Computed values

At the SevenNet-l3i5 (machine-learned potential) level, tetragonal Rb5NaS2Te (P4/mmm) shows a bulk modulus of 14 GPa.
At the HSE06 level, rhombohedral Cr4Te5Se3 (R3) shows a volume of 23.0 Å³/atom.
At the r2SCAN level, monoclinic InAl2P2Sb (Cm) shows a lowest optical phonon at the zone centre (negative if imaginary) of 71.84 cm⁻¹, a mean lattice thermal conductivity at 300 K of 22.14 W/(m K) and a mean lattice thermal conductivity at 300 K with a single isotope of each element of 22.30 W/(m K).
At the PBEsol+D3 level, trigonal AlBN2 (P3m1) shows a volume of 8.2 Å³/atom.
According to HISS, NiAs-type NbS (P63/mmc) (remark: without LO-TO splitting) has a highest zone-center phonon of 399 cm-1.
At the r2SCAN level, rhombohedral Hf3TiS8 (R-3m) shows a formation energy of -1.74 eV/atom.
At the HSE06 level, orthorhombic MgZn3S2Te2 (Amm2) shows a calculated band gap of 1.94 eV.
According to optB88-vdW, cubic CaAgAuIn (F-43m) has a volume of 21.7 Å³/atom.
According to PBEsol, MgPbBeSnTe4 (P2/m) has a shear modulus (Hill average) of 24.60 GPa, a Young's modulus (Hill average) of 63.63 GPa, a Poisson's ratio (Hill average) of 0.293, a longitudinal speed of sound in a polycrystal of 3.548 km/s, a transverse speed of sound in a polycrystal of 1.919 km/s and an elastic Debye temperature of 212.5 K.
At the r2SCAN level, rhombohedral CdO (R3m) ([0001] axis strained uniaxially by -1%) (remark: without LO-TO splitting) shows a highest zone-center phonon of 456 cm-1. Experiment gives unstrained CdO (rocksalt, Fm-3m) a highest zone-centre phonon of 262 cm⁻¹ (infrared measurements).
At the r2SCAN level, brownmillerite Ba2In2O5 (biaxially strained by +1% in the (001) plane) shows a lowest optical phonon at the zone centre (negative if imaginary) of 80.90 cm⁻¹, a mean electronic relative permittivity of 4.176 and a long-wavelength refractive index (mean over directions) of 2.044.
According to r2SCAN, tetragonal Na2CuAsS4 (I-42m) has a hole mass (harmonic mean over directions) of 2.190 m_e.
According to r²SCAN+D3(BJ)-ATM, trigonal YZr2N3 (P-3m1) has a volume of 12.7 Å³/atom.
At the r2SCAN level, monoclinic KCl2 (C2/m) shows a formation energy of -1.52 eV/atom.
According to HSE03, CuAl2-type Fe2B has a lowest optical phonon at the zone centre (negative if imaginary) of -144.6 cm⁻¹.
At the r2SCAN level, orthorhombic MgYZn4 (Immm) shows a formation energy of -0.26 eV/atom.
At the PBEsol level, triclinic BaCu2TiS3Se (P1) (remark: without LO-TO splitting) shows a highest zone-center phonon of 435 cm-1.
At the HSE06+D3(BJ) level, rhombohedral NbBSe (R-3m) ([1-100] axis strained uniaxially by +0.75%) shows a density of states within about 0.2 eV of the Fermi level of 0.168 states/eV per atom, an energy relative to the unstrained cell of 0.695 meV/atom and a uniaxial stress, positive in tension of 2.230 GPa.
According to r2SCAN, rhombohedral MgCdZn2S4 (R3m) ([11-20] axis strained uniaxially by -2.4%) has a lowest optical phonon at the zone centre (negative if imaginary) of 40.25 cm⁻¹, a mean electronic relative permittivity of 5.011 and a long-wavelength refractive index (mean over directions) of 2.239.
At the HSE06 level, rhombohedral NaScAg2Cl6 (R3) ((0001) in-plane biaxial strain of +1.5%, no out-of-plane cell relaxation) shows a calculated band gap of 4.42 eV.
At the rVV10 level, monoclinic InSbSeTe2 (C2/m) shows a formation energy of -0.25 eV/atom.
At the HSE06 level, tetragonal TaPt (P4/mmm) shows a density of states within about 0.2 eV of the Fermi level of 0.396 states/eV per atom and a mean Fermi velocity of 7.869 10⁵ m/s.
At the HSE06 level, cubic MgO (Fm-3m) (biaxially strained by +3.6% in the (110) plane) shows a calculated smallest direct gap of 5.788 eV. Measurements on unstrained MgO (magnesia, Fm-3m) find a band gap of 7.8 eV.
At the HSE06 level, Hf2PtAl3 (Cmmm) shows a bulk modulus of 138 GPa.
At the HISS level, CeHg (Pm-3m) shows a density of states within about 0.4 eV of the Fermi level of 0.745 states/eV per atom, a spin polarisation near the Fermi level of 25.61 % and a largest spin moment on one atom of 1.165 μB.
According to PET-OMAD-S (machine-learned potential), orthorhombic TiNbGe (Pmmn) has a formation energy of -0.55 eV/atom.
At the r2SCAN level, monoclinic BeP (C2/m) shows a lowest optical phonon at the zone centre (negative if imaginary) of 220.9 cm⁻¹, a mean lattice thermal conductivity at 300 K of 44.79 W/(m K) and a mean lattice thermal conductivity at 300 K with a single isotope of each element of 44.79 W/(m K).
According to r2SCAN, B2 CoGa (Pm-3m) (biaxially strained by +1% in the (111) plane) has a density of states within about 0.2 eV of the Fermi level of 0.643 states/eV per atom, a mean Fermi velocity of 2.579 10⁵ m/s, an energy relative to the unstrained cell of 2.933 meV/atom and a mean in-plane stress, positive in tension of 3.962 GPa.
According to HSE12s, Ta3Sn (Pm-3n) (-3.6% biaxial strain in the (001) plane) has a calculated band gap of 0.00 eV. In experiments on unstrained Ta3Sn (A15, Pm-3n), the band gap is 0 eV (a metal, no gap).
At the r2SCAN level, tetragonal KAuSe2 (P4/mbm) (biaxially strained by -1% in the (100) plane) shows a volume of 27.6 Å³/atom. Measurements on unstrained KAuSe2 (P4/mbm) find a volume of 27.16 Å³/atom (diffraction).
According to optB88-vdW, Al2SeSI2 (P-1) (remark: doubtful: it includes the strain energy of another functional's geometry) has a formation energy of -1.09 eV/atom.
According to DSH, orthorhombic InGa2P3 (Cmc21) (biaxially strained by -2.4% in the (100) plane) has a calculated band gap of 2.00 eV.